{"compound": "hexagonal TaNb3N4 (tantalum niobium nitride)", "space_group": "P-6m2, #187", "method": "r2SCAN", "density of states within about 0.4 eV of the Fermi level [states/eV per atom]": 0.176}
{"compound": "(110) orthorhombic SnSiO4 surface", "space_group": "C2221, #20", "system": "t_film = 15.8 Å", "method": "PBE0@PBE", "calculated band gap [eV]": 5.04}
{"compound": "cubic BaSrZrNbO6", "space_group": "F-43m, #216", "system": "neutral Zr on the Sr site, supercell size: 40 atoms", "method": "PBEsol", "density of states within about 0.4 eV of the Fermi level [states/eV per atom]": 0.342}
{"compound": "orthorhombic WMoS4 (tungsten molybdenum sulfide)", "space_group": "Pmmn, #59", "system": "two-dimensional structure, 1L nanosheet", "method": "SevenNet-l3i5+D3(BJ) (machine-learned potential)", "formation energy [eV per atom]": -0.90}
{"compound": "tetragonal intermetallic CoNiCu", "space_group": "I4mm, #107", "method": "r2SCAN", "density of states within about 0.2 eV of the Fermi level [states/eV per atom]": 0.731, "mean Fermi velocity [10⁵ m/s]": 3.717, "spin polarisation near the Fermi level [%]": -62.49, "largest spin moment on one atom [μB]": 1.961}
{"compound": "trigonal Ga4PAs3", "space_group": "P3m1, #156", "system": "substitutional In on the Ga site (site 3 of 4), 1 of 16 replaced", "method": "MACE-MPA-0+D3(BJ) (machine-learned potential)", "substitution energy [eV]": 0.62}
{"compound": "AlBN2", "system": "two-dimensional structure", "method": "PBE", "mean in-plane Young's modulus of the sheet [N/m]": 149.0}
{"compound": "η-Zr4Ru2N", "system": "neutral vacancy on the Zr sublattice (6-fold site), 28-atom simulation cell, with respect to the elemental phases", "method": "MACE-MPA-0 (machine-learned potential)", "formation energy [eV]": 3.61}
{"compound": "cubic CoNiSi (cobalt nickel silicide)", "space_group": "F-43m, #216", "system": "(110) slab, t_film = 7.6 Å", "method": "PBEsol", "magnetic moment [μB per atom]": 0.28}
{"compound": "β-SbO2", "space_group": "C2/c", "system": "(001) surface, 9.2 Å film", "method": "SevenNet-l3i5 (machine-learned potential)", "surface energy [J/m²]": 0.92}
{"compound": "rhombohedral Ga2SeS", "space_group": "R3m, #160", "system": "two-dimensional structure, 2-layer stack", "method": "PBE+D3(BJ)", "cleavage energy [J/m²]": 0.30}
{"compound": "TiPBr", "space_group": "P3m1", "system": "sheet, 5 layers", "method": "rVV10", "remark": "doubtful: so small a gap may close between the k-points", "calculated band gap [eV]": 0.03}
{"compound": "monoclinic intermetallic PtFe", "space_group": "C2/m, #12", "method": "PBE", "lattice constant a [Å]": 4.725, "lattice constant b [Å]": 2.728, "lattice constant c [Å]": 4.656}
{"compound": "ZrSn3S4Se4", "space_group": "P3m1", "system": "Bi substituting for S (site 1 of 4), 1 in 12", "method": "PBE+D3(BJ)", "remark": "doubtful: the moment doesn't fit the electron count, so bands are partly filled on this k-mesh", "net spin moment of the cell [μB]": 0.712, "largest spin moment on one atom [μB]": 0.082}
{"compound": "rock-salt TiC", "space_group": "Fm-3m, #225", "system": "neutral vacancy on the Ti sublattice, supercell size: 32 atoms", "method": "r2SCAN+rVV10", "density of states within about 0.4 eV of the Fermi level [states/eV per atom]": 0.227}
{"compound": "monoclinic Zn5SSe2Te2", "space_group": "Cm, #8", "method": "PBE", "remark": "doubtful", "hole mass (harmonic mean over directions) [m_e]": 0.213}
{"compound": "InAl3O6", "space_group": "R3", "system": "N substituting for O (4-fold site), 4.17% N", "method": "LDA", "net spin moment of the cell [μB]": 1, "largest spin moment on one atom [μB]": 0.610}
{"compound": "rhombohedral SrCaBr4 (strontium calcium bromide)", "space_group": "R-3m, #166", "method": "MACE-MPA-0 (machine-learned potential)", "elastic constant C44 [GPa]": 19.61, "highest zone-centre vibration of the computed cell [cm⁻¹]": 142.8}
{"compound": "TiTaNbC3", "space_group": "I4mm", "system": "neutral Ta vacancy, 30-atom cell, from the pure elements", "method": "PET-OMat-S (machine-learned potential)", "formation energy [eV]": 5.16}
{"compound": "Li2FeNiO4", "space_group": "I-4m2", "method": "PET-OMat-S (machine-learned potential)", "volume [Å³ per atom]": 8.9}
{"compound": "SnSi5N8", "space_group": "Pm", "method": "PBEsol", "calculated widest gap near the Fermi level [eV]": 2.954, "calculated gap between filled and empty levels [eV]": 2.954}
{"compound": "cubic PtPdSi (platinum palladium silicide)", "space_group": "F-43m, #216", "method": "PBEsol", "calculated band gap [eV]": 0.00}
{"compound": "Ti2TaHfSi4", "space_group": "Pmmm", "method": "PBEsol", "volume [Å³ per atom]": 15.2}
{"compound": "(110) orthorhombic intermetallic TiNbCu4 surface", "space_group": "Amm2, #38", "system": "t_film = 3.8 Å", "method": "PBEsol", "work function [eV]": 3.90}
{"compound": "BaCd", "space_group": "Pm-3m", "method": "PBE", "volume [Å³ per atom]": 38.6}
{"compound": "Al4BAs4Sb", "space_group": "Cm", "method": "r2SCAN", "calculated widest gap near the Fermi level [eV]": 0.454, "calculated gap between filled and empty levels [eV]": 0.454}
{"compound": "orthorhombic intermetallic Ta3WMo2", "space_group": "Amm2, #38", "method": "MACE-MPA-0 (machine-learned potential)", "bulk modulus [GPa]": 284}
{"compound": "MoAl2", "space_group": "Cmmm", "system": "(010) surface, 12.1 Å film", "method": "PBE", "work function [eV]": 4.29}
{"compound": "beta-Al2TiO5", "measured": "a = 3.593, b = 9.431, c = 9.637 Å (orthorhombic pseudobrookite type, powder, 300 K, Cmcm setting, time-of-flight neutron diffraction, on the paper's own axes), density = 3.7 g/cm³", "method": "r2SCAN", "lattice constant a [Å]": 3.592, "lattice constant b [Å]": 9.347, "lattice constant c [Å]": 9.670, "density [g/cm³]": 3.720, "mean distance to the nearest neighbour [Å]": 1.849, "mean distance from Ti to its 6 nearest neighbours [Å]": 1.973}
{"compound": "delta3-MoN", "system": "substitutional O on the N site (site 2 of 2), x_O = 12.5%", "method": "r2SCAN", "density of states within about 0.4 eV of the Fermi level [states/eV per atom]": 0.358}
{"compound": "(110) tetragonal intermetallic Ni2Au3Al3 surface", "space_group": "P4mm, #99", "system": "t_film = 6.9 Å", "method": "PBE", "remark": "doubtful: it includes the strain energy of another functional's geometry", "surface energy [J/m²]": 0.98}
{"compound": "NiGaS2Cl2", "system": "two-dimensional structure", "method": "r2SCAN", "density of states within about 0.4 eV of the Fermi level [states/eV per atom]": 0.318, "spin polarisation near the Fermi level [%]": 32.66, "largest spin moment on one atom [μB]": 0.166}